Calculated properties

With DFT (PBEsol), we obtain for Ca2MnBiO6 (C2/m) (remark: not the ground state) a volume of 12.3 A^3/atom.
With DFT (PBEsol), we obtain for Hg2ZnCd3S2Se4 (P1) (remark: doubtful: it relaxed to a cell whose proportions differ from the given one's by over 8%) a volume of 26.1 A^3/atom.
With DFT (PBEsol), we obtain for Li9Sb2As (Immm) a volume of 16.1 A^3/atom.
With MACE-MPA-0 (machine-learned potential), we obtain for RhTaO4 (P2/c) a volume of 11.5 A^3/atom.
With HSE06+D3, we obtain for FeTa2S6 (Cm) a volume of 18.4 A^3/atom.
With DFT (PBEsol), we obtain for Cd2SnO4 (Pbam) a volume of 12.6 A^3/atom. Experiment gives it a volume of 12.51 Å³/atom (diffraction).
With SevenNet-0 (machine-learned potential), we obtain for BaVAsO6 (P312) a volume of 14.3 A^3/atom.
Calculations on Ca3ScNBiSb (C2/c) with GAM yield a volume of 26.1 A^3/atom.